HSE06 gives B1 KF a theoretical least direct gap of 8.26 eV. In experiments on it, the band gap is 10.9 eV.
r2SCAN, of the electrons alone, at long wavelengths gives Pb2CdF6 in Immm a refractive index of 1.752 and a birefringence of 0.009. In experiments on Pb2CdF6 (alloy, Fm-3m), the refractive index is 1.7049 (at 632.8 nm, 293 K, prism refractometer).
r2SCAN+rVV10 gives MoPb12S2 in R3m an energy of formation of -0.15 eV/atom.
r2SCAN gives BiGeSbO6 in P312 a mean electron mass of 0.44 m_e.
r2SCAN+rVV10 gives Na2HgSe2 in Ibam an energy above competing phases of 47 meV/atom.
r2SCAN predicts that CaNH in R3m has a static permittivity of 21.3.
r2SCAN gives SrTh2N2H4 in I4/mmm an energy of formation of -1.16 eV/atom.
r2SCAN+D4 gives GaICl4 in C2/c a volume of 32.3 Å³/atom.
r2SCAN predicts that AcIn in Pm-3m has an energy of formation of -0.56 eV/atom.
r2SCAN gives CaZnNI in Cmcm a density of 4.25 g/cm³, an energy above competing phases of 19 meV/atom and a cohesive energy of 3.42 eV/atom.
self-consistent phonons (a learned potential corrected by r2SCAN+rVV10, on DFT's structure as the potential relaxed it when warm) gives Na2LiPr3Cl12 in P1 (temperature: 300) a lowest static frequency in the superlattice at 300 K by SCPH in a potential corrected to r2SCAN of 16 cm⁻¹, a static frequency of the softest mode that doubles the cell at 300 K by SCPH in a potential corrected to r2SCAN of 17 cm⁻¹, a static frequency of the lowest optical mode at Γ at 300 K by SCPH in a potential corrected to r2SCAN of 22 cm⁻¹, a static frequency of the lowest optical mode at Γ, if it's polar, at 300 K by SCPH in a potential corrected to r2SCAN of 22 cm⁻¹, an anharmonicity σ at 300 K by SCPH in a potential corrected to r2SCAN+rVV10 of 0.34 and a vibrational free energy at 300 K by SCPH in a potential corrected to r2SCAN of -27.0 meV per atom.
HSE06 gives CaSi(BO3)2 in R-3 an electronic permittivity of 2.89, a lowest optical vibration at Γ of 193 cm⁻¹ and a highest vibration at Γ, with the longitudinal shift of 1459 cm⁻¹.
PBEsol predicts that V2GaC MAX phase has a resistivity at 300 K of a square wire 8 nm wide of 24.6 μΩ cm.
r2SCAN+rVV10 gives Cd3PCl3 in P-3m1 a density of 4.40 g/cm³, an energy above competing phases of 4 meV/atom and a cohesive energy of 2.61 eV/atom. Measurements on Cd3PCl3 (trigonal, P-3) find a density of 4.4 g/cm³ (powder, measured density).
r2SCAN predicts that Rb3CuTiSe4 in P2/c has a volume of 33.2 Å³/atom.
r2SCAN+rVV10 gives La3ScSb3Te2 in P6_3/mcm a spin polarisation of the current, negative for the minority spin of 0.0 %, a root-mean-square Fermi velocity of 6.10 10⁵ m/s, a lowest plasma frequency of any direction of 1.29 eV, a resistivity times mean free path of 43.6 10⁻¹⁶ Ω m², a resistivity times mean free path, along the best axis of 18.3 10⁻¹⁶ Ω m² and a resistivity times mean free path, along the worst axis of 140.6 10⁻¹⁶ Ω m².
r2SCAN+rVV10 predicts that Pt2ZnAl3 in Pn-3m has a net moment of 0.00 μB/atom.
r2SCAN+rVV10 predicts that tetradymite-type Bi2Te2Se in R-3m has a density of 7.49 g/cm³, an energy above competing phases of -9 meV/atom and a cohesive energy of 2.88 eV/atom. Experimentally, it has a density of 8.08 g/cm³ (kawazulite, calculated from X-ray cell).
PBEsol gives SrMg2Al2 in I4/mmm a density of 2.54 g/cm³ and a states at Fermi level of 0.49 per eV per atom.
HSE06 gives BaLaInTe3 in Imm2 an energy of formation of -1.48 eV/atom.
r2SCAN predicts that HgBr2 in Cmc2_1 has a mean electron mass of 0.40 m_e.
r2SCAN predicts that SrTe3 in Im-3m has a density of 5.48 g/cm³, an energy above competing phases of 132 meV/atom, a cohesive energy of 3.04 eV/atom and a states at Fermi level of 0.34 per eV per atom.
r2SCAN predicts that Cu2InGaO4 in R-3m has an energy of formation of -1.36 eV/atom.
PBE gives CdSb2O6 in P-31m a hole mass in the heaviest direction of 15.62 mₑ, a density-of-states mass of the holes of 11.79 mₑ, a holes' distance to the next band at their edge of 0.41 eV and a holes' least distance to the next band, among the states near their edge of 0.10 eV.